First-principles data

## barium molybdenum oxide Ba<sub>3</sub>MoO<sub>6</sub> (R-3)
DFT-HSE06 results
calculated smallest direct gap: 3.858 eV

## intermetallic SrCuBi (P-6m2)
PET-OMat-S (machine-learned potential) results
bulk modulus: 38 GPa

## NaAgSe (F-43m)
DFT-PBEsol results
lowest optical phonon at the zone centre (negative if imaginary): 88.06 cm⁻¹

## L12 MnPd<sub>3</sub>
DFT-r2SCAN results
volume: 14.8 Å³ per atom
measured: MnPd3 (I4/mmm): volume = 14.83 Å³/atom (diffraction)

## barium strontium arsenide Ba<sub>2</sub>SrAs<sub>2</sub> (P-3m1)
DD-RSH-CAM results
calculated smallest direct gap: 1.318 eV

## AlBN2 (Pmn21), +3% biaxial strain in the (100) plane
PET-OMAD-S (machine-learned potential) results
volume: 8.4 Å³ per atom

## NaIrS2 (P-3m1)
DFT (LDA) results
remark: doubtful
mean electronic relative permittivity: 10.49
long-wavelength refractive index (mean over directions): 3.239

## cesium copper selenide CsCuSe (Cmcm), +2.4% [100] uniaxial strain
DFT-PBEsol results
calculated band gap: 1.48 eV

## super-Cmcm InSb, +2.4% [100] uniaxial strain
DFT-r2SCAN results
volume: 29.2 Å³ per atom
measured: unstrained InSb (F-43m): volume = 33.85 Å³/atom (diffraction)

## SO<sub>3</sub> (P2<sub>1</sub>/c), +4.5% shear, axes [001] and [010]
optB88-vdW results
energy relative to the unstrained cell: 0.909 meV/atom
shear stress: 0.533 GPa

## intermetallic Ba<sub>4</sub>LiZn (P4/mmm)
DFT-r2SCAN results
remark: without LO-TO splitting
highest zone-center phonon frequency: 229 cm⁻¹

## Al<sub>2</sub>CO (R-3m)
DFT-PBEsol results
elastic Debye temperature: 937.7 K

## Hf<sub>3</sub>S<sub>5</sub>Te (P31m)
DFT-HSE06 results
calculated smallest direct gap: 2.009 eV

## Pb<sub>2</sub>SnS<sub>2</sub>Te (P-3m1), +1.2% [0001] uniaxial strain
PET-OMAD-S (machine-learned potential) results
volume: 27.4 Å³ per atom

## intermetallic SrPdZn<sub>4</sub> (P-6m2)
DFT-PBEsol results
volume: 17.9 Å³ per atom

## Ba<sub>3</sub>STe<sub>2</sub> (P-3m1)
GLLB-SC results
hole mass (harmonic mean over directions): 0.553 m_e

## cesium barium hydride Cs<sub>2</sub>BaH<sub>4</sub> (I4/mmm)
WC results
remark: without LO-TO splitting
highest zone-center phonon frequency: 1054 cm⁻¹

## Sr<sub>2</sub>ZnO<sub>2</sub>Br<sub>2</sub> (C2/m)
DFT-r2SCAN results
lattice constant a: 11.49 Å
lattice constant b: 4.016 Å
lattice constant c: 7.864 Å
density: 4.669 g/cm³
mean distance to the nearest neighbour: 2.365 Å
β of the conventional cell: 122.1 °

## ScGe2SbSe4S (Cm)
r²SCAN+rVV10 results
formation energy: -0.69 eV per atom

## CdPb<sub>4</sub>SSe<sub>4</sub> (I-4m2)
DFT-PBEsol results
volume: 35.7 Å³ per atom

## WAlS<sub>3</sub>O (P-1)
DFT-r2SCAN results
volume: 17.9 Å³ per atom

## Zr2NiGe (P21/m)
DFT-PBEsol results
formation energy: -0.71 eV per atom

## Ca<sub>2</sub>CdSeO<sub>6</sub> (R-3)
SCAN+rVV10 results
remark: doubtful
hole mass (harmonic mean over directions): 2.533 m_e

## CaLu2SnO6 (R3)
r²SCAN+D3(BJ) results
mean electron effective mass: 0.43 electron masses